DFT results

| crystal | space group | case | functional | remark | result | measured |
|---|---|---|---|---|---|---|
| ordered Hg0.6Zn0.4Te | R3m | - | Stillinger-Weber (force field) | - | C44 13.73 GPa; Poisson's ratio (Voigt–Reuss–Hill average) 0.341; vL (polycrystal) 3.098 km s⁻¹; shear sound speed (polycrystalline) 1.521 km s⁻¹; ΘD (elastic) 161.1 K | - |
| RbNaMg2As2 | P4mm | - | HSE | - | calculated smallest direct gap 1.533 eV | - |
| InBPAs | Pmm2 | - | PET-OMAD-S (machine-learned potential) | - | E_form 0.03 eV per atom | - |
| Cs2Y2CaMgSe6 | Amm2 | - | PET-MAD-S 1.6 (machine-learned potential) | - | volume per atom 33.3 Å³ per atom | - |
| TlPbBr3 | R3c | - | GGA-PBEsol | - | direction-averaged optical dielectric constant 5.012; zero-frequency electronic refractive index (directional average) 2.239 | - |
| Mg2TiAl | F222 | - | DFT-LDA | doubtful: it relaxed to a cell whose proportions differ from the given one's by over 8% | volume per atom 18.1 Å³ per atom | - |
| PbSi5C6 | Pmm2 | - | GGA-PBEsol | doubtful | average electron effective mass 0.29 m₀ | - |
| MgFe2O3 | C2/m | at 3 GPa | HSE | not the ground state; doubtful | volume per atom 9.7 Å³ per atom | - |
| SnGeSi4 | P3m1 | - | r²SCAN | - | volume per atom 22.8 Å³ per atom | - |
| ZrTe | P4/nmm | +2.4% (001) biaxial strain | rVV10 | without LO-TO splitting | highest Γ-point phonon frequency 184 cm^-1 | - |
| Ba2CaSrTaNbO9 | P3m1 | - | GGA-PBEsol | - | E_form -2.97 eV per atom | - |
| LuAg2In | I4/mmm | - | HISS | - | volume per atom 20.5 Å³ per atom | - |
| beta-PbO2 | - | +1.5% (110) biaxial strain | r²SCAN | without LO-TO splitting | highest Γ-point phonon frequency 616 cm^-1 | unstrained PbO2 (P42/mnm): highest zone-centre phonon = 653 cm⁻¹ (Raman) |
| KRb3Sr4Bi3As | I4mm | - | r2SCAN+SOC | doubtful | hole effective mass (harmonic mean over directions) 0.839 m₀ | - |
| AuAgSb4 | P2/m | - | r²SCAN | - | volume per atom 25.2 Å³ per atom | - |
| Ba2ZnIn | Fm-3m | - | PET-OMAD-S (machine-learned potential) | - | E_form -0.26 eV per atom | - |
| Ga4InSb5 | Imm2 | - | DFT-LDA | - | volume per atom 28.9 Å³ per atom | - |
| ScWO4 | Cmmm | - | HSE | without LO-TO splitting | highest Γ-point phonon frequency 867 cm^-1 | - |
| Pd5Au | P4/mmm | - | optB88-vdW | doubtful | density of states within about 0.2 eV of the Fermi energy 1.800 states/eV per atom | - |
| LiTiRhGe | F-43m | - | GGA-PBEsol | - | bulk elastic modulus 157 GPa | - |
| NbCu4 | I4/m | - | PET-OMat-S (machine-learned potential) | - | E_form 0.13 eV per atom | - |
| Mg4AlGa3As4O4 | P1 | - | r²SCAN | - | hole effective mass (harmonic mean over directions) 1.791 m₀; frequency of the highest optical mode at Γ in the computed cell 604.1 cm^-1; MgGaAsO–MgAlAsO mixing energy (Pca21 endmembers as reference) 0.520 meV atom⁻¹ | - |
| Cd2Zn3STe4 | R3m | - | HSE | - | calculated smallest direct gap 1.058 eV; hole effective mass (harmonic mean over directions) 0.276 m₀ | - |
| Ta2VSiC4 | P3m1 | - | MACE-MPA-0 (machine-learned potential) | - | Hill-averaged shear modulus GH 53.89 GPa; E_Hill 147.8 GPa; C11 286.2 GPa; C12 152.2 GPa; C13 142.2 GPa; C33 281.0 GPa | - |